Computed values

compound  space group  case  method  volume [Å³ per atom]  observed
Ga4In2Te5Se  Cm, No. 8  +3% biaxial strain parallel to (010)  PET-MAD-S 1.6+D3(BJ) (machine-learned potential)  32.6  -
ULi4O5  I4/m, No. 87  +0.75% biaxial strain parallel to (001)  MACE-MPA-0 (machine-learned potential)  10.5  -
TiZrSr2N4  P4mm, No. 99  -  PET-MAD-S 1.6 (machine-learned potential)  15.8  -
Pt3SnZrSe10  P3m1, No. 156  -0.8% biaxial strain parallel to (0001)  rVV10  23.5  -
CsNiF3 (cesium nickel fluoride)  Pm-3m, No. 221  -  r2SCAN meta-GGA  14.6  CsNiF3 (P63/mmc): volume 17.60 Å³/atom (diffraction)
CoMnSi2  P21, No. 4  -  DFT (PBEsol)  10.9  -
Y2C3 (yttrium sesquicarbide)  I-43d, No. 220  uniaxially strained by -1% along [110]  PET-OMat-S (machine-learned potential)  14.0  -
Ni8W  I4/mmm, No. 139  uniaxially strained by -2.4% along [100]  MEAM (force field)  11.2  -